PBEsol gives C14 ZrMn₂ a V/N of 13.8 Å3/atom.
rev-vdW-DF2 gives orthorhombic K₂ClI (Amm2) a V/N of 36.3 Å3/atom.
PBEsol predicts that Ga2In2PAs3 (Cm) has a V/N of 24.7 Å3/atom.
PET-OMAD-S (machine-learned potential) predicts that Ca2CdSb (Amm2) has a V/N of 28.8 Å3/atom.
MACE-MPA-0 (machine-learned potential) gives rhombohedral MgZn₅O₆ (R3) ((0001) in-plane biaxial strain of +2%) a V/N of 12.6 Å3/atom.
rev-vdW-DF2 predicts that monoclinic GeSnO₂ (P2₁/m) has a V/N of 16.4 Å3/atom.
PBEsol predicts that tetragonal CsO2 (I4/mmm) (at 0.5 GPa) has a V/N of 21.6 Å3/atom. When CsO2 (I4/mmm) at ambient pressure is measured, the volume is 24.55 Å³/atom (diffraction).
PBEsol predicts that tetragonal SnSe₂ (I4̄2d) has a V/N of 30.1 Å3/atom. As measured, SnSe2 (P-3m1) has a volume of 25.74 Å³/atom (diffraction).
SevenNet-0 (machine-learned potential) predicts that OI-HfO₂ ((100) in-plane biaxial strain of +1.6%) has a V/N of 11.9 Å3/atom. When unstrained HfO2 (Pbca) is measured, the volume is 11.04 Å³/atom (diffraction).
PET-OMat-S (machine-learned potential) gives trigonal Ti₂Te₃ (P3̄1c) (under uniaxial strain of +0.8% in the [0001] direction) a V/N of 25.7 Å3/atom.
PET-OMAD-S+D3(BJ) (machine-learned potential) gives trigonal CaZn₂P₂ (P3̄m1) ((112̄0) in-plane biaxial strain of +0.75%) a V/N of 17.9 Å3/atom. As measured, unstrained CaZn2P2 (P-3m1) has a volume of 19.31 Å³/atom (diffraction).
r2SCAN gives FeSi-type RuSi (P213) (-1.5% biaxial strain in the (001) plane) a V/N of 12.8 Å3/atom.
PET-OMat-S (machine-learned potential) gives BaNb3O6 (R3m) (-0.5% uniaxial strain along [0001]) a V/N of 13.0 Å3/atom. When unstrained BaNb3O6 (R3m) is measured, the volume is 13.19 Å³/atom (diffraction).
GFN1-xTB (tight binding) predicts that monoclinic AlGa₃N₄ (Cm) (Cm chemical order, 46% hetero-pairs) has a V/N of 12.8 Å3/atom.
PBEsol gives klockmannite CuSe (P63/mmc) a V/N of 19.5 Å3/atom. When it is measured, the volume is 19.31 Å³/atom (diffraction).
SevenNet-l3i5 (machine-learned potential) predicts that Sr3CrN3 (P63/m) (+1% uniaxial strain along [0001]) has a V/N of 21.3 Å3/atom.
LDA gives Pb2SnGe (P-4m2) (-1% uniaxial strain along [110]) a V/N of 32.1 Å3/atom.
PBE predicts that rhombohedral KLi₆Sc (R3̄m) has a V/N of 27.1 Å3/atom.
PBEsol predicts that LiCaAlF6 (P-31c) (+1.5% biaxial strain in the (0001) plane) has a V/N of 11.8 Å3/atom. In experiments on unstrained LiCaAlF6 (P-31c), the volume is 11.63 Å³/atom (diffraction).
PBEsol gives hexagonal Pd₆GeSi₂ (P6̄2m) ((0001) in-plane biaxial strain of +1%) a V/N of 14.2 Å3/atom.
PBE gives SiGe (P3m1) a V/N of 22.1 Å3/atom.
PET-OMAD-S (machine-learned potential) gives orthorhombic GeTiCSn (Pmm2) ((001) in-plane biaxial strain of -1%) a V/N of 18.9 Å3/atom.
GFN1-xTB (tight binding) gives orthorhombic Mo₃ReS₈ (Pmm2) ((010) in-plane biaxial strain of +1%) (remark: doubtful: it relaxed to a cell whose proportions differ from the given one's by over 8%) a V/N of 18.0 Å3/atom.
rev-vdW-DF2 predicts that trigonal Cd₂PI (P3m1) ((0001) in-plane biaxial strain of -2.4%) has a V/N of 30.8 Å3/atom.
PET-OMat-S (machine-learned potential) predicts that rhombohedral In₂GeGa₂Te₅ (R3m) ((0001) in-plane biaxial strain of -1.5%) has a V/N of 27.9 Å3/atom.
rVV10 predicts that hexagonal AlN (P6̄m2) (starting model isostructural with WC) has a V/N of 9.1 Å3/atom. In experiments on AlN (P63mc), the volume is 10.43 Å³/atom (diffraction).
PBEsol predicts that orthorhombic LaHfNO₂ (I2₁2₁2₁) has a V/N of 13.7 Å3/atom.
rSCAN predicts that Li2GeS3 (Cmc21) has a V/N of 20.5 Å3/atom.
PBEsol gives LaPd2Ge2 (I4/mmm) a V/N of 19.0 Å3/atom.
Stillinger-Weber (force field) gives trigonal Zn₂SSe (P3m1) ((0001) in-plane biaxial strain of -2.4%) a V/N of 20.8 Å3/atom.
PBE gives body-centered cubic Mo a V/N of 15.8 Å3/atom. Measurements on it find a volume of 15.57 Å³/atom (diffraction).
MACE-MPA-0 (machine-learned potential) predicts that trigonal Hg₄S₂SeTe (P3m1) (P3m1 chemical order, 10% hetero-pairs) has a V/N of 30.6 Å3/atom.